Calculated properties

Crystal  Space group  Case  experiment  Method  Remark  Result
trigonal Nd₂O₂Se  P3̄m1  +1% biaxial strain in the (0001) plane  -  PBE  -  density of states within about 0.2 eV of the Fermi level 2.281 states/eV per atom; spin polarisation near the Fermi level 100 %; largest spin moment on one atom 2.869 μB; mean in-plane stress, positive in tension 1.607 GPa
hexagonal NaFeN  P6₃mc  +0.5% biaxial strain in the (10-10) plane  -  PBE  -  lowest optical phonon at the zone centre (negative if imaginary) 50.99 cm⁻¹
monoclinic YSc₂Al₃N₆  Cm  -  -  PET-OMat-S+D3(BJ) (machine-learned potential)  -  energy of formation -1.5 eV per atom
CaAl2HfO6  Imm2  at 3 GPa  -  HSE06@PBE  -  calculated smallest direct gap 6.051 eV
cubic Pb₂TiSnO₆  Fm3̄m  -  -  PW91  -  calculated band gap 2.5 eV
cubic MgMn  Pm3̄m  -  -  WC  not the ground state  volume 16 Å³ per atom
Co2ZrSi2  I4/mmm  -  -  PBEsol  -  lattice constant a 3.703 Å; lattice constant c 9.585 Å; density 6.703 g/cm³; mean distance to the nearest neighbour 2.350 Å; shortest distance from Co to its first shell of neighbours 2.220 Å; longest distance from Co to its first shell of neighbours 2.220 Å
Zn2SSe  P3m1  -  -  revPBE  -  calculated band gap 1.8 eV
trigonal ordered Ge₀.₇₅Si₀.₂₅  P3̄m1  -  -  LDA  -  volume 22 Å³ per atom
WTeSe  -  atomically thin sheet  -  PBEsol  -  lowest optical phonon at the zone centre (negative if imaginary) 81.50 cm⁻¹
monoclinic Rb₂V₆O₁₃  C2/m  -  -  r2SCAN  -  largest spin moment on one atom 1.250 μB
rhombohedral AgCrS₂  R3m  +2% biaxial strain in the (0001) plane  unstrained AgCrS2 (R3m): a = 3.488, c = 20.414 Å (4 K, diffraction)  PBEsol  -  lattice constant a 3.545 Å; lattice constant c 19.69 Å; density 5.207 g/cm³; mean distance to the nearest neighbour 2.388 Å; shortest distance from Cr to its first shell of neighbours 2.372 Å; longest distance from Cr to its first shell of neighbours 2.427 Å
AuCuSn2  Imm2  +1% biaxial strain in the (010) plane  -  rev-vdW-DF2  -  density of states within about 0.4 eV of the Fermi level 0.351 states/eV per atom
monoclinic InGa₃Al₂As₆  C2  -  -  HSE06@PBE  -  calculated band gap 1.2 eV
B3 MgO  -  -  MgO (phase not stated): band gap = 7.8 eV (bulk value, approximate)  GW (G0W0 from PBE)  -  calculated band gap 5.6 eV
Ga₄N₃Cl₃  -  atomically thin sheet  -  PBE  -  calculated band gap 1.9 eV
WTi3O8  C2/m  +2% biaxial strain in the (001) plane  -  LDA  -  net moment 0.0 μB per atom
monoclinic ordered BiSbS₀.₅Te₂.₅  Pm  +4.5% uniaxial strain along [100], other dimensions held  -  PBE+D3(BJ)  doubtful: the gap is so narrow that the bands may be crossed or inverted  calculated band gap 0.1 eV
orthorhombic ordered Na₀.₅Li₀.₅SbSe₂  Pmm2  +1% uniaxial strain along [001]  -  r2SCAN  -  calculated smallest direct gap 0.436 eV
rhombohedral W₂Si₃C₅  R3m  -  -  PBE  -  density of states within about 0.2 eV of the Fermi level 0.276 states/eV per atom
rhombohedral AgCu₅AlSn  R3m  -  -  PBEsol  -  calculated band gap 0.0 eV
CsCl-type RuSi  Pm3̄m  at 6 GPa  -  PBEsol  doubtful  density of states within about 0.2 eV of the Fermi level 0.110 states/eV per atom
hexagonal WTiSe₄  P6̄m2  -  -  rev-vdW-DF2  -  calculated band gap 0.0 eV
Na4SSe  P4/mmm  -  -  PBEsol  -  mean electron mass 0.25 electron masses
tetragonal ordered Ba₀.₅Ca₀.₅ZrO₃  P4/mmm  -  -  LDA  doubtful: it includes the strain energy of another functional's geometry  energy of formation -3.6 eV per atom
TlZnLaMoO6  F-43m  -  -  AM05  -  mean electron mass 1.22 electron masses
trigonal AgAlS₂  P3m1  +2% uniaxial strain along [1-100]  -  PBEsol  doubtful  hole mass (harmonic mean over directions) 0.688 m_e
InGaO3  R-3  -4.5% uniaxial strain along [11-20], other dimensions held  -  PBE  -  mean distance to the nearest neighbour 1.973 Å; shortest distance from In to its first shell of neighbours 2.086 Å; longest distance from In to its first shell of neighbours 2.308 Å
ZnCu2P2  I4/mmm  on the lattice of LiCu2P2  -  PBEsol  -  density of states within about 0.2 eV of the Fermi level 0.301 states/eV per atom; Drude plasma energy (mean over directions) 6.079 eV; Drude plasma energy (in the basal plane) 6.634 eV; Drude plasma energy (along c) 4.777 eV; resistivity times mean free path, ρλ (mean over directions) 10.98 10⁻¹⁶ Ω m²; resistivity times mean free path, ρλ (in the basal plane) 9.301 10⁻¹⁶ Ω m²
Hf3TiAl2C2  P-3m1  +0.75% biaxial strain in the (0001) plane  -  r2SCAN  -  lattice constant a 3.239 Å; lattice constant c 28.26 Å; density 8.551 g/cm³; mean distance to the nearest neighbour 2.406 Å; shortest distance from Ti to its first shell of neighbours 2.167 Å; longest distance from Ti to its first shell of neighbours 2.167 Å
MoReS2Se2  -  sheet  -  PBEsol  -  density of states within about 0.2 eV of the Fermi level 0.528 states/eV per atom
TiMo2CrB4  Amm2  -  -  PBEsol  -  density of states within about 0.2 eV of the Fermi level 0.569 states/eV per atom; largest spin moment on one atom 0.001 μB; spin polarisation near the Fermi level 8.50 %